Calculations on Cs₂SnBr₆ (cesium hexabromostannate) in P6₃mc with r2SCAN+rVV10 yield a volume of 34.7 Å^3/atom.

Calculations on PaAl₄ in Imma with DFT (r2SCAN) yield a volume of 18.9 Å^3/atom.

With DFT (r2SCAN), we obtain for La₂NCl₃ in Ibam a volume of 24.7 Å^3/atom.

Calculations on BaAuGe in P63/mmc with DFT (r2SCAN) yield a volume of 28.2 Å^3/atom.

With DFT (r2SCAN), we obtain for Sc₃Cu₄Ge₄ in Immm a volume of 15.7 Å^3/atom.

Calculations on V₂ZnGaN in P3m1 with DFT (r2SCAN) yield a volume of 12.3 Å^3/atom.

Calculations on LaFeSi in P4/nmm (no spin) with DFT (PBE) yield a volume of 20.1 Å^3/atom.

Calculations on CeNiGe in Pnma with DFT (r2SCAN) yield a volume of 18.7 Å^3/atom. Experiment gives CeNiGe (Pnma) a volume of 18.83 Å³/atom (diffraction).